Calculated properties

formula & symmetry & case & measured & theory & remark & result \\
\hline
ZrSc2As2Se2 & Pmmm, #47 & +4.5% biaxial strain in the (010) plane, other dimensions held & - & PBEsol & - & ⟨dNN⟩ 2.692 Å; distance from selenium to the closest atom in its first coordination shell 2.676 Å; maximum distance from Se to its first-shell neighbors 2.803 Å \\
PbGeAs2 & - & two-dimensional crystal & - & PBE+D3(BJ) & doubtful & E_vac − E_VBM 3.9 eV \\
PtRb2C2 & P-3m1, #164 & - & - & r²SCAN & - & lowest q = 0 optical phonon frequency ν_opt (minus sign if imaginary) 38.45 cm^-1 \\
In2Ag3Au & P-6m2, #187 & +2.4% biaxial strain in the (0001) plane & - & LDA & - & theoretical band-gap energy 0.0 eV \\
WTiO5 & Pmn21, #31 & +1% biaxial strain in the (001) plane, other dimensions held & - & PET-OMAD-S (machine-learned potential) & - & E_strained − E_unstrained 2.722 meV atom⁻¹; average of the two in-plane principal stresses (tension taken as positive) 3.215 GPa \\
NbNi3Li2O8 & P63mc, #186 & - & - & PBE & doubtful: the average over energy may be far from the value at the Fermi level itself, and can even change the other way & N(E) within ~0.4 eV of EF 0.383 states/eV per atom; spin polarisation of the electronic states near the Fermi level 87.26 % \\
MgCdZnTe3 & P3m1 & - & - & WC & - & cell volume per atom 32 A^3/atom \\
MgSr3O4 & P4/mmm, #123 & on the lattice of Ca3MgO4 & - & HSE03 & - & theoretical Eg^dir 4.019 eV \\
ordered Mg0.5Zn0.5O & Cm, #8 & - & - & BLYP & doubtful: it includes the strain energy of another functional's geometry & formation energy per atom -2.4 eV atom⁻¹ \\
GaSb (gallium antimonide) & Cmcm, #63 & - & GaSb (F-43m): formation enthalpy = -41.9 kJ/mol & r2SCAN+D3(BJ) & doubtful: it includes the strain energy of another functional's geometry & formation energy per atom 0.0 eV atom⁻¹ \\
InMn2AgTe4 & I-42m, #121 & - & - & PBEsol+U & - & total magnetic moment per atom 0.0 Bohr magnetons per atom \\
Al3CuNi2 & Pm, #6 & +1.5% biaxial strain in the (100) plane & - & PBEsol & - & cell volume per atom 13 A^3/atom \\
Ga2InPAs2 & P3m1, #156 & +3% uniaxial strain along [11-20] & - & PET-OMat-S (machine-learned potential) & - & lowest q = 0 optical phonon frequency ν_opt (minus sign if imaginary) 44.15 cm^-1 \\
ordered Cd0.5Hg0.5Te & P3m1, #156 & +1% biaxial strain in the (0001) plane & - & PBEsol & - & theoretical band-gap energy 0.0 eV \\
ZnScInO4 & R3m, #160 & - & - & LDA & - & theoretical Eg^dir 1.924 eV \\
Al4Co3 & Cm, #8 & - & - & PBEsol & - & unit-cell edge length a 8.695 Å; b-axis lattice constant 2.700 Å; length of lattice vector c 7.563 Å; theoretical density 5.327 g/cm³; ⟨dNN⟩ 2.382 Å; lattice parameter β (conventional cell) 91.51 deg \\
GaAlP2 & P3m1 & - & - & PBE & - & cell volume per atom 21 A^3/atom \\
Mg2CdCaSe4 & Cm & - & - & SevenNet-0 (machine-learned potential) & - & lowest q = 0 optical phonon frequency ν_opt (minus sign if imaginary) 46.49 cm^-1 \\
GeSc2Te4 & I-4m2, #119 & at 3 GPa & - & PBEsol & - & cell volume per atom 27 A^3/atom \\
MoW3GeSi7 & Cm, #8 & -1.2% biaxial strain in the (001) plane & - & PET-MAD-S 1.6 (machine-learned potential) & - & cell volume per atom 13 A^3/atom \\
ScTaO4 (scandium tantalate) & Cmc21, #36 & - & - & PBEsol & doubtful: it includes the strain energy of another functional's geometry & formation energy per atom -3.1 eV atom⁻¹ \\
LuYSe2F2 & R-3m, #166 & +0.8% biaxial strain in the (0001) plane & - & PBE & - & electron effective mass 0.52 m_0 \\
ordered AlP0.6As0.4 & Cm, #8 & - & - & PBEsol & - & hole conductivity effective mass (directional harmonic mean) 0.304 m_0 \\
RuVSi & F-43m, #216 & - & - & PBEsol & - & lowest q = 0 optical phonon frequency ν_opt (minus sign if imaginary) 211.2 cm^-1 \\